DFT results

Within r²SCAN+rVV10, Ba6SbTe2I3 in C2/m is found to have an average QTAIM charge of Ba of 1.29 e, an average QTAIM charge of Sb of -1.93 e, an average QTAIM charge of Te of -1.51 e and an average QTAIM charge of I of -0.93 e. ZnMnO$_{2}$ in I$\bar{4}$2d, no. 122 was studied in r²SCAN+U, where its first-order pressure coefficient of the electronic gap equals 5.5 meV/GPa, its theoretical dE_g/d ln V equals -0.74 eV, its theoretical change in the smallest direct energy gap per unit volumetric strain equals -0.74 eV, its logarithmic volume derivative of the magnetic moment equals 0.15 and its bulk modulus −V(∂P/∂V) equals 134 GPa. La$_{2}$NiP$_{2}$ in P6$_{3}$/mmc, no. 194 was studied in r2SCAN meta-GGA, where its bulk modulus equals 96 GPa. Within r²SCAN+rVV10, Cs$_{2}$FeTe$_{3}$ in Cmcm, no. 63 is found to have a minimum Fe–Te interatomic distance of 2.53 Å and a minimum Cs–Te interatomic distance of 3.85 Å. Sc$_{3}$ZnAl$_{3}$ in Imm2, no. 44 was studied in r2SCAN meta-GGA, where its average QTAIM charge of Sc equals 1.32 e, its average QTAIM charge of Zn equals -1.58 e and its average QTAIM charge of Al equals -0.79 e. Rb$_{6}$(AsF$_{6}$)F$_{6}$ in R$\bar{3}$, no. 148 was studied in r2SCAN meta-GGA, where its Drude plasma energy ħΩ_p equals 0.35 eV, its √⟨v_F²⟩ equals 0.41 ×10⁵ m/s, its product of electrical resistivity ρ and carrier mean free path λ equals 177 ×10⁻¹⁶ Ω m², its smallest principal plasma frequency equals 0.29 eV, its ω$_{p}$,max equals 0.44 eV and its electrical resistivity times electron mean free path (ρ·λ) for transport along the best axis equals 120 ×10⁻¹⁶ Ω m². SrCuAu$_{4}$Al$_{2}$ in R$\bar{3}$m, no. 166 was studied in r2SCAN meta-GGA, where its lightness (L*) equals 89, its a* equals -4, its color parameter b* equals 12 and its CIELAB chroma C* equals 13. Within r²SCAN+rVV10, NiInTe$_{2}$ in I$\bar{4}$2d, no. 122 is found to have a mean Ni Bader volume of 16.5 Å³, a mean In Bader volume of 25.3 Å³ and a mean Te Bader volume of 36.3 Å³. Within r²SCAN+rVV10, Ba$_{2}$IrAgN in P4/mmm, no. 123 is found to have a V$_{zz}$(Ba) of -21.8 ×10²¹ V/m², an asymmetry parameter of the electric field gradient at Ba of 0.11, a Ba quadrupolar coupling magnitude of 125 MHz, a highest zero-field quadrupole resonance frequency of the Ba nuclei of 62.4 MHz, a V$_{zz}$(Ag) of -3.15 ×10²¹ V/m² and an asymmetry parameter of the electric field gradient at Ag of 0.00. YCuOS in Pmmn, no. 59 was studied in r2SCAN meta-GGA, where its electron effective mass along the b axis equals 0.23 m_e, its electron effective mass m$_{e}$* along the c direction equals 0.37 m_e and its electron m* (∥ a) equals 0.41 m_e. Tb(CH$_{3}$ON)$_{2}$(HCO$_{2}$)$_{3}$ in C2, no. 5 was studied in r²SCAN shifted to the HSE06 gap (remark: 4f levels left out), where its photon energy at which the direct absorption coefficient reaches 1 μm⁻¹ equals 6.51 eV, its theoretical absorption onset relative to the band gap equals 0.05 eV, its photon energy at which the direct absorption coefficient reaches 10 μm⁻¹ equals 6.80 eV, its α$_{direct}$ at λ = 589 nm equals 0.00 per μm and its η$_{max}$ of an ideal 0.5 μm thick solar cell (direct transitions only) equals 0.0 %. Within r2SCAN meta-GGA, 119Sn Mössbauer spectroscopy of Ti$_{10}$Sn$_{3}$Sb$_{3}$ in P$\bar{6}$2m, no. 189 is found to have a Sn isomer shift relative to CaSnO$_{3}$ or SnO$_{2}$ of 1.71 mm/s, a nuclear quadrupole splitting of Sn of -1.28 mm/s, a V$_{zz}$(Sn) of 14.3 ×10²¹ V/m² and an asymmetry parameter of the electric field gradient at Sn of 0.69. RbFeTe$_{2}$ in C2/c, no. 15 was studied in r²SCAN+rVV10, where its Te 5p orbital occupancy per atom equals 4.8 and its occupied Te 5p band centre relative to the VBM equals -2.16 eV. C9H6N2O5 in P-1 was studied in r²SCAN+rVV10, where its volume per atom equals 9.7 Å^3/atom. Experiment gives it a volume of 10.42 Å³/atom (293 K, diffraction). Cs$_{2}$VSe$_{2}$S in C2/m, no. 12 was studied in r²SCAN+SOC, where its energy separation of the spin-split valence bands equals 0.00 meV, its valence-band linear Rashba/Dresselhaus spin-splitting coefficient equals 0.00 eV Å, its conduction-band spin splitting equals 0.00 meV and its conduction-band spin-splitting constant α equals 0.00 eV Å. Within r2SCAN meta-GGA, La$_{5}$Ir$_{2}$ in C2/c, no. 15 is found to have a magnetic moment of 0.05 μ_B/atom.